Compound & Symmetry & System & measured & Method & Remark & Result \\
\hline
WMoS4 & P-6m2 & Nb substituting for W, 1 in 4 & - & PET-OMat-S+D3(BJ) (machine-learned potential) & - & ΔE_sub -0.76 eV \\
In3GaSe3S & P3m1 & Hg substituting for Ga, 1 in 4 & - & PBEsol+D3(BJ) & - & calculated energy separation between the highest filled and lowest empty states 0.000 eV \\
W3S4Se2 & Cm, monoclinic & isolated sheet, 2-layer & - & HSE06@PBE & - & calculated band-gap energy 1.65 eV \\
tantalum disilicide (TaSi2) & Fddd, orthorhombic & - & - & DFT-PBE & - & DOS near EF (about ±0.2 eV) 0.284 states/eV per atom \\
In3PAsSb(100) slab & Imm2, orthorhombic & slab thickness = 8.7 Å & - & DFT-PBE & - & IP 4.66 eV \\
chalcopyrite CuInSe2 & I-42d & (110) surface, 8.1 Å film & bulk CuInSe2 (chalcopyrite, I-42d): band gap 1.02 eV (300 K) & HSEsol & - & calculated band-gap energy 1.55 eV \\
tiemannite (mercuric selenide) & - & (110) face, slab thickness = 13.0 Å & HgSe (F-43m): ionisation energy 5.8 eV (photoelectric threshold) & hybrid DFT (HSE06) & - & IP 5.78 eV \\
intermetallic PtAuSn8(100) slab & C222, orthorhombic & slab thickness = 6.4 Å & - & DFT (r2SCAN) & doubtful: the cells may differ in a second way, such as a distortion that only some of them made, so their differences needn't come from the stated change & DOS near EF (about ±0.2 eV) 0.325 states/eV per atom \\
ordered Ge0.8Si0.2 & C2/m, monoclinic & neutral Ge monovacancy (V_Ge) (site 1 of 4), 30-atom supercell & - & DFT (LDA) & - & highest spin moment of any atom 0.000 μB \\
NbTiGe2Si2 & C2, monoclinic & - & - & DFT (r2SCAN) & - & DOS near EF (about ±0.4 eV) 0.281 states/eV per atom \\
zinc-blende ZnS & - & Cd substituting for Zn (Cd_Zn), sublattice concentration 1/16 & undoped ZnS (β, F-43m): band gap 3.6 eV (0 K) & HSE06@PBE & - & calculated largest energy gap near the Fermi level 3.184 eV; calculated energy separation between the highest filled and lowest empty states 3.184 eV \\
scandium(III) telluride (Sc2Te3) & R-3m, rhombohedral & - & - & r²SCAN+rVV10 & doubtful: it includes the strain energy of another functional's geometry & heat of formation -1.38 eV per atom \\
TaNb4CN4 & P-6m2 & P substituting for N (next to 6 Nb), 1 in 16 & - & DFT-PBE & - & cell length a 2.999 Å; unit-cell edge length c 14.52 Å; ⟨dNN⟩ (dopant site, 6-fold coordination) 2.363 Å; relative change in volume per atom 2.424 % \\
vanadium disulfide (VS2) & P-3m1, trigonal & isolated sheet, number of layers: 1 & - & DFT-PBEsol & - & work function Φ 5.50 eV \\
L10 PdCu & - & - & - & PET-OMAD-S (machine-learned potential) & doubtful: the cell and its end members may not have kept one structure & enthalpy of mixing ΔH_mix with respect to pure Fm-3m palladium and Fm-3m copper -105.9 meV/atom \\
Si2CGe & P-4m2, tetragonal & - & - & DFT-PBEsol & - & DOS near EF (about ±0.4 eV) 0.190 states/eV per atom \\
HfZrNbS6 & Cm & sheet, 1 layer & - & PET-OMat-S (machine-learned potential) & doubtful: it includes the strain energy of another functional's geometry & heat of formation -1.35 eV per atom \\
PbSiGe2 & Pmn21 & neutral Pb-on-Si antisite, 32-atom cell, from the pure elements & - & DFT-PBE & - & formation energy 0.53 eV \\
Ge2SbGaTe2Se3 & P3m1, trigonal & - & - & rVV10 & doubtful: the gap is so narrow that the bands may be crossed or inverted & calculated band-gap energy 0.05 eV \\
α-GeTe & R3m & - & GeTe (Fm-3m): volume 27.27 Å³/atom (diffraction) & DFT-PBEsol & - & average volume per atom 26.3 Å3/atom \\
PtAu & P4/mmm & (110) surface, 8.0 Å film & - & DFT-PBE & - & surface energy 1.29 J/m2 \\
Bi2YSbS6 & Cm, monoclinic & - & - & vdW-DF-C09 & - & heat of formation -0.97 eV per atom \\
TiW7 & Cmmm & (010) surface, 11.2 Å film & - & DFT (r2SCAN) & - & DOS near EF (about ±0.2 eV) 0.767 states/eV per atom \\
ordered Sn0.75Ge0.25O2 & Immm, orthorhombic & - & - & SevenNet-l3i5 (machine-learned potential) & - & formation energy referenced to the P42/mnm phases of SnO2 and GeO2 29.05 meV/atom \\